Simulation summary

compound  symmetry  system  method  remark  result  experimental value
Be  P63/mmc  -  PBEsol  -  B0 124 GPa  bulk modulus 115 GPa (hcp)
HfSnSSe3  -  sheet  HSE06  doubtful: the run may have ended in a false, metastable or unconverged electronic or spin state  calculated E_gap 0.0 eV  -
Fe2Co3MnNi2  Pmmm  -  LDA  -  total magnetic moment per atom 1.6 Bohr magnetons per atom  -
tetragonal Cd2ZnTe3  I-4m2  -3% strain applied along the [001] axis  bond-order (force field)  -  lowest zone-center optical phonon frequency (negative if imaginary) 60.80 cm-1  -
monoclinic Be3Zn3S4Se2  Cm  +1% strain applied along the [001] axis  PBEsol  -  conduction-band effective mass 0.21 m_0  -
trigonal Ga2AlP3  P3m1  lattice fixed to that of Ga2AlAs3  GW (G0W0 from PBE)  -  calculated E_gap 1.5 eV  -
trigonal TaMo3S5Se3  P3m1  +2% biaxial strain parallel to (0001)  LDA  doubtful  maximum spin magnetic moment on a single atom 0.009 Bohr magnetons  -
orthorhombic Ru5Pt  Pmmn  +0.75% biaxial strain parallel to (001)  SCAN  -  calculated E_gap 0.0 eV  -
Al4TeSe2S  P3m1  +1.5% biaxial strain in the (0001) plane, other dimensions held  PBE0  -  calculated E_gap 2.3 eV  -
cubic Pb3NP  Pm-3m  -  MACE-MPA-0 (machine-learned potential)  doubtful: the cell is unstable against strain in DFT  longitudinal sound speed in the polycrystalline material 2.701 km s⁻¹; polycrystalline transverse sound velocity 1.246 km s⁻¹; Debye temperature from elastic constants 144.1 K  -
LiNbWO6  R3  -  PBE  -  calculated minimum direct energy gap 2.885 eV  -
hexagonal MoSSe  P-6m2  -  LDA  -  lowest zone-center optical phonon frequency (negative if imaginary) 32.26 cm-1  -
trigonal lanthanum indate (LaInO3)  P3m1  -  LDA  -  conduction-band effective mass 0.29 m_0  -
Sc4In3YN8  Pm  +1.6% biaxial strain in the (001) plane  revTPSS  -  strain energy per atom 6.862 meV atom⁻¹; half-trace of the in-plane stress tensor (compression negative) 6.269 GPa  -
rhombohedral germanium monosulfide (GeS)  R3m  +1% strain applied along the [0001] axis  PBE  -  strain energy per atom 0.160 meV atom⁻¹; σ_uniaxial (tensile > 0) 0.234 GPa  -
Mg3ZnO4  Pmmm  -3% uniaxial strain along [100]  PET-MAD-S 1.6 (machine-learned potential)  -  strain energy per atom 8.526 meV atom⁻¹; σ_uniaxial (tensile > 0) -9.943 GPa  -
NaGa4  I4/mmm  -2.4% biaxial strain in the (001) plane  MACE-MPA-0 (machine-learned potential)  -  cell volume per atom 20 Å³ per atom  unstrained NaGa4 (I4/mmm): volume 19.96 Å³/atom (diffraction)
rhombohedral RuNi3Sn4  R3  -  LDA  -  cell volume per atom 16 Å³ per atom  -
MoSeTe  P63mc  -  HSE06@PBE  -  calculated E_gap 0.9 eV  -
tetragonal InAl2Sb3  I-4m2  -  PBEsol  -  unit-cell parameter a 4.446 angstrom; unit cell dimension c 18.81 angstrom; density ρ 4.769 g/cm3; average nearest-neighbor distance 2.700 angstrom  -
D03-ordered triiron aluminide  -  P = 2.5 GPa  WC  -  cell volume per atom 11 Å³ per atom  -
Pb2ZrNbO6  P4mm  -  LAK  -  density of states N(E) averaged over approximately EF ± 0.2 eV 0.251 states/eV per atom  -
hexagonal silica (SiO2)  P6222  +0.5% strain applied along the [0001] axis  WC  -  calculated minimum direct energy gap 5.860 eV  unstrained SiO2 (P42/mnm): optical gap 8.75 eV (single crystal, 290 K, optical absorption threshold)
MnP-type palladium monosilicide  Pnma  -0.75% biaxial strain parallel to (001)  PET-OMat-S (machine-learned potential)  -  cell volume per atom 15 Å³ per atom  unstrained PdSi (Pnma): volume 14.65 Å³/atom (diffraction)